| Compound | Space group | Case | Functional | Remark | Result | measured |
|---|---|---|---|---|---|---|
| CsCdBrCl2 | P4/mmm | - | DFT-LDA | doubtful: it includes the strain energy of another functional's geometry | E_mix (ref. CsCdCl3 and CsCdBr3, both Pm-3m) 5.981 meV atom⁻¹ | - |
| Pt3NiAl4 | P4/mmm | neutral Pt vacancy (8-fold site), 32-atom cell | r²SCAN | - | average outward movement of the atoms coordinating the defect site -0.081 angstrom; maximum displacement of a host atom from its unrelaxed position 0.141 angstrom | - |
| Ba2CaMg3 | P4/mmm | Zr substituting for Ca, 25% Zr | r2SCAN+rVV10 | - | D(E) averaged from about 0.4 eV below to about 0.4 eV above E_F 0.923 states/eV per atom | - |
| TiVO4 | Pmma | (110) surface, 6.6 Å film | HSE | - | magnetic moment 0.17 μB/atom | - |
| CdHgZnSe3 | P1 | V(Zn) (q = 0) (site 1 of 2), 24-atom cell | HSE | - | theoretical largest gap near E_F 1.147 eV; theoretical E_gap (HOMO-LUMO) 0.000 eV | - |
| GaAl3P2Sb2 | Cm | (010) surface plane, 4.1 Å film | AM05 | - | CBM depth below vacuum 3.49 eV | - |
| InAl3BAs5 | R3m | (11-20) surface, 5.9 Å film | HISS | - | theoretical E_g (direct) 0.798 eV | - |
| Hf2Zr2Nb3N7 | C2/m | (100) surface plane, 9.9 Å film | GGA-PBEsol | doubtful | D(E) averaged from about 0.2 eV below to about 0.2 eV above E_F 0.446 states/eV per atom | - |
| CsCl-type ruthenium monosilicide | Pm-3m | Sb(Si), 1 in 16 | HSE | doubtful | substitution energy 2.93 eV | - |
| MgCd2SSe2 | Cmc21 | (100) surface plane, 6.3 Å film | HSE03 | - | theoretical electronic band gap 2.94 eV | - |
| MgScCu2 | Fm-3m | (110) surface plane, 6.7 Å film | PET-OMat-S (machine-learned potential) | - | surface formation energy 1.17 J m-2 | - |
| Sr4SbP2 | I-42d | neutral Sb-on-P antisite, 28-atom cell, from the pure elements | GGA-PBEsol | - | E_f 0.05 eV | - |
| BaCuGa2 | Cmcm | - | MACE-MPA-0 (machine-learned potential) | - | compression modulus 39 GPa | - |
| Cu2CrS4 | P-42m | - | rVV10 | - | cell parameter a 5.281 angstrom; c-axis lattice parameter 5.137 angstrom; density 3.562 g/cm^3; ⟨d_NN⟩ 2.192 angstrom; average bond length from Cu to its 4 closest atoms 2.285 angstrom | - |
| NaTl2AlF6 | Fm-3m | (110) surface, 5.9 Å film | r²SCAN | - | valence band maximum below the vacuum level 7.15 eV | - |
| Sc8Ru6CoRh | Cmmm | - | GGA-PBEsol | - | volume 15.7 A^3/atom | - |
| NaZnSeH | R-3m | neutral Na vacancy (next to 6 Se), 32-atom cell, from the pure elements | vdW-DF | doubtful: it includes the strain energy of another functional's geometry | E_f 2.81 eV | - |
| UAuSn | P63/mmc | (11-20) surface plane, 5.0 Å film | r²SCAN | - | WF 4.04 eV | - |
| La2Rh2Au | Cmmm | (110) surface plane, 3.8 Å film | WC | - | D(E) averaged from about 0.2 eV below to about 0.2 eV above E_F 0.729 states/eV per atom | - |
| Pt4Cu3Al3 | P3m1 | V(Pt) (q = 0) (next to 5 Al, 3 Cu and 3 Pt), 30-atom cell | HLE17 | - | D(E) averaged from about 0.4 eV below to about 0.4 eV above E_F 0.332 states/eV per atom | - |
| In5P2As3 | C2 | (100) surface, 9.5 Å film | GGA-PBEsol | - | CBM depth below vacuum 3.98 eV | - |
| NbPd8 | I4/mmm | - | r2SCAN+D3(BJ)-ATM | doubtful: it includes the strain energy of another functional's geometry | E_f -0.31 eV/atom | - |
| Sc4GaC2Bi | P-6m2 | (11-20) surface, 6.7 Å film | HISS | doubtful: it includes the strain energy of another functional's geometry | surface formation energy 1.41 J m-2 | - |
| HfZrSe3Te | C2/m | sheet, 3 layers | HISS | - | CBM depth below vacuum 5.11 eV | - |
| HfTe3 | P21/m | Ta substituting for Hf, 1 in 8 | HSE | doubtful: it includes the strain energy of another functional's geometry | substitution energy 1.39 eV | - |
| clinopyroxene magnesium metagermanate | - | Cd(Mg) (site 1 of 2), 1 in 8 | B1WC | - | theoretical largest gap near E_F 4.087 eV; theoretical E_gap (HOMO-LUMO) 4.087 eV | undoped MgGeO3 (Pbca): optical gap 5.68 eV (polycrystal, 295 K, diffuse reflectance) |
| SnGe11 | C222 | - | HSE | - | D(E) averaged from about 0.4 eV below to about 0.4 eV above E_F 0.012 states/eV per atom | - |
| Au12Ag3Cu | P4/mmm | Ag(i) (q = 0), 32-atom cell | r²SCAN | - | D(E) averaged from about 0.4 eV below to about 0.4 eV above E_F 0.258 states/eV per atom | - |
| Si11C | P-4m2 | neutral C interstitial, 48-atom cell, Si-rich | DFT-LDA | doubtful: it includes the strain energy of another functional's geometry | E_f 1.44 eV | - |
| CuAsO4 | I41md | - | optB88-vdW | - | E_f -0.79 eV/atom | - |
| FeCo4 | I4/m | (100) surface plane, 9.4 Å film | r2SCAN+rVV10 | - | theoretical electronic band gap 0.00 eV | - |
| Y2AuZn3Ga4 | P-4m2 | C(i) (q = 0), 30-atom cell | HISS | - | D(E) averaged from about 0.4 eV below to about 0.4 eV above E_F 0.260 states/eV per atom | - |